Computed values

Crystal  Symmetry  System  Theory  Remark  Calculated band gap [eV]  expt.
tungsten arsenide (WAs2)  C2/m, No. 12  (100)-oriented surface, 16.0 Å slab  WC  -  0.0  -
RuVO4  Cmmm  (010) surface, 9.9 Å film  PBEsol  -  0.0  -
cubic BAs  F-43m  (110) surface, 21.9 Å film  SCAN  -  0.5  BAs (cubic, F-43m): band gap 2.1 eV (single crystal, (110) face, approximate, interior of cleaved surface, p-type, possible tip-induced band bending, scanning tunnelling spectroscopy)
beta-Si3N4  P6_3/m, No. 176  -  PBE0@PBE  -  6.5  Si3N4 (amorphous): band gap 5.0 eV (approximate value)
LiCuHBr  R3m, No. 160  -  HSE03  -  3.5  -
galena (PbS)  -  (001)-oriented surface, 11.8 Å slab  TPSS  -  1.3  bulk PbS (galena, Fm-3m): band gap 0.4 eV
LaSO(110) surface  Cmce, No. 64  5.4 Å slab  PBE  -  2.1  LaSO (Cmce): optical gap 2.56 eV (the onset of absorption within the sulphur pairs, at an unstated temperature, by diffuse reflectance, on a powder)
CsRbB2C14  Imm2, No. 44  -  PW91  doubtful  0.5  -
indium gallium aluminum arsenide (InGaAl3As5)  R3m, No. 160  (11-20)-oriented surface, 6.2 Å slab  LDA  -  0.4  -
h-MgO(0001) surface  -  10.6 Å slab  HSE06  -  4.8  bulk MgO (rock salt, Fm-3m): band gap 7.7 eV
BN  P-6m2, No. 187  2D sheet, 1L  HSE06@PBE  -  5.7  BN (P-6m2): optical gap 5.83 eV (film, 1 layer, UV-vis absorption)
Y4BiSb3  Pm-3m  -  r2SCAN  -  0.0  -
spinel ZnSc2S4  -  -  mBJ  -  1.7  band gap 2.07 eV (powder, diffuse reflectance)
graphite (C)  P6_3/mmc, No. 194  -  SCC-DFTB+LJ (tight binding)  -  0.0  band gap 0.0 eV (graphite, 0 K)
gallium aluminum nitride (Ga3AlN4)  P3m1, No. 156  -  LDA  -  2.3  Al0.25Ga0.75N (alloy): optical gap 4.2 eV (film, nanostructure, 10 K, approximate absorption edge, waveguide layer in GaN quantum dot heterostructure, photoluminescence excitation)
Ga8Se5S3  Cm, No. 8  -  revPBE+D3  -  1.2  -
lutetium sulfide (LuS)  P6_3/mmc, No. 194  (10-10)-oriented surface, 12.5 Å slab  r2SCAN  -  0.0  -
CaN2  I4/mmm  (100) surface, 3.5 Å film  LDA  -  0.0  -
wurtzite GaN  P6_3mc, No. 186  -  HSE06@PBE  -  2.9  band gap 3.45 eV (hexagonal)
titanium zirconium sulfide (TiZr3S8)  R-3m, No. 166  -  PBE  -  0.0  -
InGa3Se2S2  Pm, No. 6  2D sheet, 1L  HSE06@PBE  -  2.8  -
Mn2CoPd intermetallic  P4/mmm, No. 123  (110)-oriented surface, 6.2 Å slab  PBEsol  -  0.0  -
Ta3CN2  Imm2, No. 44  -  PBE  -  0.0  -
gallium lutetium indium oxide (Ga4LuIn3O12)  R3, No. 146  -  HSEsol  -  3.5  -
rutile HfO2(001) surface  -  8.1 Å slab  PBE  -  3.2  bulk HfO2 (phase not stated): band gap 5.8 eV (approximate)
platinum nickel silicide (PtNiSi2)  P4mm, No. 99  (110)-oriented surface, 6.9 Å slab  revPBE  -  0.0  -
WNbSi4  -  (001) film, about 12 Å thick  revPBE  -  0.0  -
Mg2SiGeO6  Cm, No. 8  -  PBE0@PBE  -  6.1  -
Mg2Cl3Br  P-6m2  (11-20) surface, 10.8 Å film  HSE03  -  4.0  -
SnGeSe2  Pmc2_1, No. 26  2D sheet, 1L  rev-vdW-DF2  -  1.0  -
Rb2HfI3Cl3  Fmm2  -  HSEsol  -  3.3  -
manganese cobalt iridium silicide (Mn2CoIrSi2)  Pmc2_1, No. 26  -  PBEsol  -  0.0  -